rev-vdW-DF2 gives Bi2Se3 in P-3c1 a magnetic moment of 0.0 μB/atom.
HSE06 hybrid DFT gives Zn2NBr in Pnma a volume of 18 Å³/atom.
r²SCAN+rVV10 gives CsMgSc23Hf6Se32S16 in P2/m a magnetic moment of 0.0 μB/atom.
G₀W₀@r²SCAN predicts that Na2Si4O9 in Ccc2 has a calculated band gap by G0W0 of 8.56 eV.
DFT (PBEsol) gives CsZr4N5 in R-3m a density of 6.84 g/cm³, an energy above competing phases of 18 meV/atom and a states at Fermi level of 0.21 per eV per atom.
r2SCAN meta-GGA predicts that interstitial He in Lu2Os in I4/mmm has a binding energy of one added He atom of -1.40 eV, a volume that one added He atom takes up of 6.6 Å³ and a change of the cell's net moment with one He atom added of 0.00 μB.
r²SCAN+rVV10 gives In2SnSe in I-42d a volume of 33 Å³/atom.
r2SCAN meta-GGA predicts that SrGeF6 in P-1 (treated as non-magnetic) has a density of 4.44 g/cm³.
r²SCAN+rVV10 gives PbGaF7 in C2/m a shear modulus of 49 GPa and a Young's modulus of 118 GPa.
r2SCAN meta-GGA predicts that Co2GaGe2 in P-3m1 has a formation energy of -0.1 eV/atom.
HSE06 hybrid DFT predicts that rocksaline MgMoN2 has a calculated band gap of 1.5 eV.
r2SCAN meta-GGA gives Sr5Bi3O12 in P-1 a magnetic moment of 0.0 μB/atom.
Measurements on Mg0.25Zn0.75O (alloy, wurtzite, P63mc) find a band gap of 3.8 eV (film, 300 K, optical absorption). DD-r²SCANH with spin-orbit coupling gives MgZn3O4 in Cm a calculated band gap of 4.2 eV.
Experiment gives AgI (cubic) a band gap of 2.8 eV. HSE06+D3 gives AgI in Pnma a calculated band gap of 2.3 eV.
DFT-LDA gives Mg3Ag5 in P-4m2 a shear modulus of 26 GPa and a Young's modulus of 71 GPa.
r2SCAN meta-GGA gives Mo4InB4 in Immm a volume of 12 Å³/atom.